Calculated properties

## orthorhombic NbFeO₄ [No. 65], (001)-plane biaxial strain: -2%
PBEsol results
remark: not the ground state
theoretical energy band gap: 0.00 eV
measured: unstrained NbFeO4 (phase not stated): optical gap = 2.05 eV (indirect, photoelectrolysis quantum efficiency)

## rhombohedral AlGaO₃ [No. 160]
HSE06 results
theoretical energy band gap: 4.80 eV
measured: AlGaO3 (alloy, R-3c): band gap = 6.45 eV (film, XPS energy-loss onset)